First-principles data

[SevenNet-0 (machine-learned potential)] AgAuO (space group P4/mmm): elastic modulus C11 = 90.82 GPa, elastic modulus C12 = 90.68 GPa, elastic modulus C13 = -7.41 GPa, elastic modulus C33 = 253.8 GPa, elastic modulus C44 = 5.59 GPa
[EAM (force field)] TaW (space group Cmmm), -2.25% uniaxial strain along [001], other dimensions held: strain energy Es = 11.03 meV atom⁻¹, applied uniaxial stress (σ > 0 for tension) = -9.570 GPa
[DFT (PBE)] ordered Cd0.5Zn0.5Te (space group No. 160): lattice constant a = 4.519 Å, cell length c = 22.27 Å, volumetric mass density = 5.478 g/cm³, average distance from each atom to its closest neighbor = 2.726 Å, shortest Te nearest-neighbour distance = 2.674 Å, maximum first-shell bond length around tellurium = 2.853 Å
[PBE+D4] Bi2Sb2Se3Te3 (space group No. 160), -3% biaxial strain in the (0001) plane, other dimensions held: theoretical minimum direct band gap = 0.224 eV
[DFT (PBE)] TaP (space group No. 187): frequency of the lowest Γ-point optical mode (negative values denote imaginary frequencies) = 329.5 1/cm
[DFT (PBEsol)] SnPtSe4, two-dimensional crystal: ionisation energy = 5.44 eV
[HSE06 hybrid DFT] InSc3N4 (space group Pmm2): theoretical minimum direct band gap = 2.480 eV
[WC] delafossite CuAlO2 (space group No. 166), +1.6% biaxial strain in the (0001) plane, other dimensions held: theoretical VBM–CBM gap = 1.86 eV
[PET-OMat-S (machine-learned potential)] TlCl (space group Fm-3m): modulus of rigidity (Hill average) = 7.04 GPa, VRH Young's modulus = 18.82 GPa, elastic modulus C11 = 38.30 GPa, elastic modulus C12 = 9.68 GPa, elastic modulus C44 = 4.19 GPa, Poisson's ratio from the Hill-averaged bulk and shear moduli = 0.337 [experimental value: TlCl (CsCl type, Pm-3m): shear modulus 9.24 GPa (300 K, Hill average from single-crystal constants, ultrasonic pulse); TlCl (Pm-3m): Young's modulus 25 GPa, Poisson's ratio 0.33]
[DFT (PBEsol)] Magnéli phase V5O9 (space group No. 2), +2.4% biaxial strain in the (001) plane: lattice constant a = 5.569 Å, b = 7.143 Å, cell length c = 8.184 Å, volumetric mass density = 4.693 g/cm³, average distance from each atom to its closest neighbor = 1.883 Å, shortest V nearest-neighbour distance = 1.809 Å [experimental value: V5O9 (P-1): a = 5.467, b = 7.007 Å (X-ray diffraction, on the paper's own axes)]
[PBE0] Au2In2SeS3 (space group C2): theoretical VBM–CBM gap = 2.92 eV
[DFT (PBEsol)] Co2Ni3Si10 (space group No. 166), +1% uniaxial strain along [0001]: lattice constant a = 3.765 Å, cell length c = 46.77 Å, volumetric mass density = 4.987 g/cm³, average distance from each atom to its closest neighbor = 2.294 Å, shortest Ni nearest-neighbour distance = 2.305 Å, maximum first-shell bond length around nickel = 2.389 Å
[GFN1-xTB (tight binding)] Ge9Si (space group R3m), -1.2% biaxial strain in the (0001) plane: cell volume per atom = 23.8 A^3/atom
[PBE+D3(BJ)] Bi2SbSe3 (space group No. 156), +2% biaxial strain in the (0001) plane: theoretical VBM–CBM gap = 0.00 eV
[MACE-MPA-0 (machine-learned potential)] SbAs (space group No. 11) (remark: doubtful: it relaxed to a cell whose proportions differ from the given one's by over 8%): relative energy E_rel (reference: R3m ordering) = 47.22 meV atom⁻¹
[DFT (PBEsol)] Zn3TeO6 (space group No. 146): cell volume per atom = 10.8 A^3/atom [experimental value: Zn3TeO6 (C2/c): volume 11.32 Å³/atom (293 K, diffraction)]
[DFT (PBEsol)] ZnTiNiO4 (space group No. 74): net spin moment = 0.29 μB/atom
[DFT (PBE)] CdZn2S3 (space group I-4m2), -2% biaxial strain in the (001) plane: cell volume per atom = 21.7 A^3/atom
[r2SCAN+D3(BJ)] CuC5N3H4S (space group No. 4), at 6 GPa: cell volume per atom = 9.3 A^3/atom [experimental value: CuC5N3H4S (P21) at ambient pressure: volume 12.08 Å³/atom (293 K, diffraction)]
[DFT (PBEsol)] AlTaO4 (space group No. 13): total (electronic + ionic) dielectric constant = 19.4
[DFT (PBEsol)] KNbSe2 (space group No. 194), -3% biaxial strain in the (0001) plane: theoretical minimum direct band gap = 1.417 eV
[r2SCAN meta-GGA] GeC3O8 (space group C2), +1.5% biaxial strain in the (001) plane: harmonic average of the effective mass of holes over crystal directions = 2.061 m_0, strain energy Es = 1.883 meV atom⁻¹, avg. in-plane stress (+ = tension) = 2.726 GPa
[DFT (PBE)] gamma-TiH (space group No. 131), -1.5% biaxial strain in the (001) plane: lattice constant a = 2.904 Å, cell length c = 4.656 Å, volumetric mass density = 4.133 g/cm³, average distance from each atom to its closest neighbor = 1.861 Å, shortest Ti nearest-neighbour distance = 1.861 Å, maximum first-shell bond length around titanium = 1.861 Å
[DFT (PBEsol)] H4FeO2Cl2 (space group No. 12), +1.5% biaxial strain in the (010) plane, other dimensions held: net spin moment = 0.44 μB/atom [experimental value: unstrained H4FeO2Cl2 (C2/m): saturation moment per atom 0.4722 μB (in a saturating field, 4 K, static-field magnetization)]